DFT results

| Compound | Space group | System | Theory | Remark | Result | experiment |
|---|---|---|---|---|---|---|
| CoNiCu | C2, No. 5 | (010) in-plane biaxial strain of -4.5%, no out-of-plane cell relaxation | MACE-MPA-0 (machine-learned potential) | - | energy relative to the unstrained structure 71.70 meV/atom; avg. in-plane stress (+ = tension) -26.01 GPa | - |
| ordered AlAs0.5Sb0.5 | R3m, No. 160 | - | HSE06@PBE | - | calculated bandgap energy 0.96 eV | - |
| ordered InSe0.75S0.25 | Cm, No. 8 | - | r2SCAN+rVV10 | - | hole effective mass (harmonic mean over directions) 0.253 m0 | - |
| beta-Si3N4 | - | biaxially strained by +1.5% in the (0001) plane | GGA-PBE | - | lattice constant a 7.776 Å; lattice parameter c 2.909 Å; density 3.058 g cm⁻³; mean nearest-neighbor separation 1.756 Å; distance from nitrogen to the closest atom in its first coordination shell 1.755 Å; distance from N to its farthest first-shell neighbor 1.766 Å | unstrained Si3N4 (P63/m): a = 7.602, c = 2.906 Å (150 K, diffraction); unstrained Si3N4 (β, P63/m): density = 3.2 g/cm³ (whisker) |
| CaMn2As2 | P-3m1, No. 164 | biaxially strained by +2% in the (0001) plane | GGA-PBE | doubtful | DOS near EF (about ±0.2 eV) 0.178 states/eV per atom | - |
| NbPtS4 | P2/m, No. 10 | at 0.5 gigapascals | GFN1-xTB (tight binding) | - | cell volume per atom 16.2 Å^3/atom | - |
| ordered InAs0.5P0.5 | P-4m2, No. 115 | - | r²SCAN | - | cell volume per atom 27.1 Å^3/atom | - |
| wurtzite InN | P6_3mc, No. 186 | (11-20) in-plane biaxial strain of -3.6%, no out-of-plane cell relaxation | MACE-MPA-0 (machine-learned potential) | without LO-TO splitting | top zone-centre optical mode 596 cm-1 | InN (F-43m): highest zone-centre phonon = 457 cm⁻¹ (film, Raman scattering) |
| Cu2VSiO5 | P2_1, No. 4 | - | PBE+U | - | cell volume per atom 11.0 Å^3/atom | - |
| merenskyite (PdTe2) | - | - | PBE+D3(BJ) | - | DOS near EF (about ±0.2 eV) 0.482 states/eV per atom; average electron speed at the Fermi level 6.790 10⁵ m/s; GH 31.79 GPa; polycrystalline Young's modulus (Hill) 83.25 GPa; elastic constant C11 127.2 GPa; elastic constant C12 52.87 GPa | - |
| Cu2O | Pn-3m, No. 224 | biaxially strained by +1.5% in the (001) plane | GGA-PBE | without LO-TO splitting | top zone-centre optical mode 614 cm-1 | unstrained Cu2O (cuprite, Pn-3m): highest zone-centre phonon = 605 cm⁻¹ (single crystal, infrared reflectance with Kramers-Kronig transformation) |
| TlCaCl3 | Pm-3m, No. 221 | - | DFT-LDA | - | incompressibility 35 GPa | - |
| SrIn | Pm-3m, No. 221 | - | r²SCAN | without LO-TO splitting | top zone-centre optical mode 111 cm-1 | - |
| ordered In0.25Ga0.25Al0.5Sb | P3m1, No. 156 | biaxially strained by -2% in the (0001) plane | GGA-PBEsol | - | energy relative to the unstrained structure 8.534 meV/atom; avg. in-plane stress (+ = tension) -2.313 GPa | - |
| Zr2HfS6 | P-3m1, No. 164 | - | GGA-PBE | - | heat of formation -1.25 eV atom⁻¹ | - |
| ScSbSe2Te | R3m, No. 160 | - | PET-OMat-S+D3(BJ) (machine-learned potential) | without LO-TO splitting | top zone-centre optical mode 256 cm-1 | - |
| HfRe2 | P6_3/mmc, No. 194 | biaxially strained by +1.5% in the (0001) plane | r²SCAN | - | lowest Γ-point phonon frequency excluding acoustic modes (imaginary reported as negative) 68.90 cm-1 | - |
| ordered Mg0.75Zn0.25Se | Cmmm, No. 65 | - | revPBE | doubtful | hole effective mass (harmonic mean over directions) 0.591 m0 | - |
| NiZnPCl | - | 2D slab | GGA-PBE | - | heat of formation -0.10 eV atom⁻¹ | - |
| HfNbAlC | P-3m1, No. 164 | P-3m1-type order, 17% pairs of dissimilar atoms | PW91 | doubtful: it includes the strain energy of another functional's geometry | relative energy vs. the P-3m1 ordering with 0% heteroatomic pairs -5.535 meV/atom | - |
| InGaS2 | P63mc | - | HSEsol | - | calculated bandgap energy 1.81 eV | - |
| LuOI | P4/nmm, No. 129 | biaxially strained by +2% in the (001) plane | PBE+D3(BJ) | without LO-TO splitting | top zone-centre optical mode 506 cm-1 | - |
| alpha-cristobalite-like CO2 | - | biaxially strained by -2.4% in the (001) plane | r²SCAN | - | cell volume per atom 7.3 Å^3/atom | unstrained CO2 (Pa-3): volume = 14.82 Å³/atom (150 K, diffraction) |
| rutile NbO2 | - | - | r²SCAN | - | DOS near EF (about ±0.2 eV) 0.465 states/eV per atom; GH 103.6 GPa; polycrystalline Young's modulus (Hill) 274.2 GPa; elastic constant C11 354.0 GPa; elastic constant C12 262.3 GPa; elastic constant C13 185.5 GPa | NbO2 (tetragonal, I41/a): shear modulus = 97.7 GPa (298 K, Hill average from single-crystal constants, ultrasonic pulse) |